{"compound": "cubic Ti₂C", "method": "DFT (r2SCAN)", "total magnetic moment per atom [μB/atom]": 0.00}
{"compound": "CsBe2F5", "space_group": "P4132", "method": "DFT (r2SCAN)", "atomic volume [Å³/atom]": 15.4, "experiment": "volume = 15.62 Å³/atom (diffraction)"}
{"compound": "ThOS", "space_group": "P4/nmm", "method": "DFT (r2SCAN)", "total magnetic moment per atom [μB/atom]": 0.00}
{"compound": "NpOBr", "space_group": "P4/nmm", "method": "DFT (r2SCAN)", "largest local moment [Bohr magnetons]": 3.35, "saturation magnetization [T]": 0.00, "magnetic energy difference ΔE = E_other − EFM (lowest-energy other order) [meV per magnetic atom]": -1}
{"compound": "GaTeI(010) surface", "space_group": "Pnnm", "method": "r2SCAN+rVV10", "ionisation energy I at the semilocal level [eV]": 6.00, "electron affinity (semilocal DFT) [eV]": 4.13}
{"compound": "AgSbF8", "space_group": "P-1", "system": "(1-10) surface", "method": "r2SCAN+rVV10", "ionisation energy I at the semilocal level [eV]": 9.73, "electron affinity (semilocal DFT) [eV]": 8.57}
{"compound": "LaIr₂Ge₂", "space_group": "P4/nmm", "method": "DFT (r2SCAN)", "D_calc [g/cm^3]": 11.87, "energy relative to the most stable decomposition products [meV per atom]": -62, "cohesion energy [eV per atom]": 6.06, "density of states at the Fermi energy [per eV per atom]": 0.52}
{"compound": "FeGa2", "space_group": "Fddd", "method": "DFT (r2SCAN)", "atomic volume [Å³/atom]": 13.6}